Simulation summary

formula  symmetry  system  theory  volume [Å³ per atom]  observed
rhombohedral Nb2LiNaO6  No. 146  -  r2SCAN meta-GGA  11.4  -
orthorhombic SnGeO4  No. 31  uniaxially strained by +1.5% along [100]  MACE-MPA-0+D3(BJ) (machine-learned potential)  11.0  -
bcc Ag  -  -  PET-OMat-S (machine-learned potential)  17.9  Ag (Fm-3m): volume = 17.05 Å³/atom (293 K, diffraction)
trigonal Ge2S3Se  No. 156  -  rev-vdW-DF2  20.5  -
rhombohedral SnHfZnMgO6  No. 146  uniaxially strained by +1.2% along [0001]  SCAN  11.3  -
β-Ga2O3  C2/m  +2% biaxial strain in the (001) plane  DFT (PBE)  11.3  unstrained Ga2O3 (C2/m): volume = 10.44 Å³/atom (273 K, diffraction)
trigonal MoTiCaO6  No. 149  uniaxially strained by +1% along [0001]  DFT (PBEsol)  12.5  -
tetragonal SnF2  No. 92  relaxed from P41212  DFT (PBE)  19.4  SnF2 (P212121): volume = 18.11 Å³/atom (diffraction)
beta-AlCo  -  -  DFT (PBE)  11.6  -
2H-SiC  -  -  DFT (PBEsol)  10.3  volume = 10.34 Å³/atom (diffraction)
Ba2ZrTiO6  P4mm  -2.4% biaxial strain in the (001) plane  DFT (PBE)  14.1  -
CdSnSi2O6  C2/c  -1.2% biaxial strain in the (001) plane  SevenNet-l3i5 (machine-learned potential)  13.1  -
trigonal Cd4SSeTe2  No. 156  -  revPBE  33.0  -
trigonal Hf2Si3C5  No. 156  biaxially strained by +1% in the (11-20) plane  DFT (PBEsol)  12.6  -
orthorhombic Zr3HfSe8  No. 38  -  DFT (PBEsol)  23.2  -
Ni4Cd2Si7  C2/m  -  DFT (PBE)  14.8  -